{"formula": "8H-carborundum", "sg": "P63mc", "case": "biaxially strained by -1% in the (0001) plane", "xc": "HSE06@PBE", "theoretical smallest direct gap [eV]": 3.883, "observed": "unstrained SiC (cubic, F-43m): smallest direct gap 6.0 eV (300 K)"}
{"formula": "tetragonal Ga1 Nb1 O7 Sr3", "sg": "I4mm", "xc": "r²SCAN", "theoretical smallest direct gap [eV]": 1.400}
{"formula": "tetragonal Cs1 I2 Rb1", "sg": "P4/mmm", "xc": "rSCAN", "theoretical smallest direct gap [eV]": 4.179}
{"formula": "rutile germanium(IV) oxide", "sg": "P42/mnm", "case": "-1% uniaxial deformation along [001]", "xc": "GW (G0W0@PBE)", "theoretical smallest direct gap [eV]": 3.455, "observed": "unstrained GeO2 (rutile, P42/mnm): band gap 4.68 eV (10 K, optical absorption)"}